According to PBE, SnPb$_{3}$Se$_{4}$ (No. 65) (+0.75% isotropic strain within the (001) plane) has a strain energy E$_{s}$ of 0.683 meV per atom and a direction-averaged in-plane stress σ$_{ip}$ (positive for tension) of 0.589 GPa.
At the HSE06@PBE level, InGaAlN$_{3}$ (No. 9) (+2.4% isotropic strain within the (100) plane) shows a calculated E$_{g}$ (direct) of 2.512 eV.
According to PBE, Ti3B2Si (P63/mmc) (-1.6% biaxial strain in the (0001) plane) has a calculated band gap of 0.00 eV.
According to rigid-ion Morse (force field), rutile stannic oxide has a mean atomic volume of 12.0 Å^3/atom. Experimentally, it has a volume of 11.91 Å³/atom (diffraction).
According to HSE06@PBE, SnCdO$_{2}$ (No. 11) has a calculated band gap of 1.08 eV.
At the PBEsol level, Fe4Co3Pt (Cmmm) shows a lattice parameter a of 6.380 angstrom, a cell length b of 7.696 angstrom, a c of 3.800 angstrom, a theoretical density of 10.60 g/cm³, an average nearest-neighbor distance of 2.441 angstrom and a shortest Fe–X distance (X in the first shell) of 2.388 angstrom.
At the PBE+rVV10L level, Cr$_{3}$GaB$_{4}$ (No. 47) (+1.2% isotropic strain within the (001) plane) shows a mean atomic volume of 8.9 Å^3/atom.
According to SevenNet-l3i5+D3(BJ) (machine-learned potential), InAlO$_{3}$ (No. 155) has a heat of formation of -2.29 eV atom⁻¹.
At the AM05 level, VSiC$_{2}$ (No. 186) shows an average DOS within approximately ±0.2 eV of the Fermi level of 0.542 states/eV per atom.
According to rVV10, TiInP2 (P4/mmm) has a θ$_{D}$^el of 391.1 K.
At the PBEsol level, Lu$_{4}$IrCuZn$_{2}$ (No. 166) shows a heat of formation of -0.49 eV atom⁻¹.
At the MACE-MPA-0 (machine-learned potential) level, Pd$_{4}$GeSi$_{3}$ (No. 146) shows a heat of formation of -0.38 eV atom⁻¹.
At the PBE+D3(BJ) level, InGaSe$_{2}$ (No. 187) (constrained to the InGaS$_{2}$ lattice) shows a calculated E$_{g}$ (direct) of 0.934 eV.
At the PBE+U level, LiCr$_{3}$Zn$_{2}$O$_{8}$ (No. 166) shows a mean atomic volume of 10.5 Å^3/atom.
According to SevenNet-l3i5 (machine-learned potential), rock salt tin monoselenide (No. 225) has a B$_{0}$ of 48 GPa. Experimentally, SnSe (GeS-type orthorhombic (Phase I), Pnma) has a bulk modulus of 39.8 GPa (powder, 300 K, EOS fit to synchrotron XRD P-V data).
At the PBE level, Mn$_{2}$FeNi (No. 10) (-0.8% isotropic strain within the (001) plane) (remark: doubtful) shows an average DOS within approximately ±0.2 eV of the Fermi level of 1.008 states/eV per atom, an average band velocity magnitude at E$_{F}$ of 2.702 10⁵ m/s, a spin polarization ratio near the Fermi energy of 21.90 %, a maximum local spin moment of 2.081 μB, a strain energy E$_{s}$ of 1.893 meV per atom and a direction-averaged in-plane stress σ$_{ip}$ (positive for tension) of -3.313 GPa.